Simulation summary

Formula & Symmetry & Method & Result & measured \\
\hline
Sr2Pd5Ga3 & Ibam & r2SCAN & interband ε2 at 3 eV 8.0; interband ε2 at 5 eV 4.3 & - \\
CsAgCdTe2 & I-4m2 & r2SCAN+rVV10 & C11 53.2 GPa; C12 11.6 GPa; C13 16.6 GPa; C33 35.3 GPa; C44 6.6 GPa; C66 7.5 GPa & - \\
ZnSnSb2 & P-4m2 & r2SCAN+rVV10 & ε1 at 633 nm 13; imaginary relative permittivity (2nk) at 633 nm 10 & - \\
C16H30Si2 & P-1 & r2SCAN+rVV10 & V/N 8.9 Å^3/atom & volume = 9.78 Å³/atom (178 K, diffraction) \\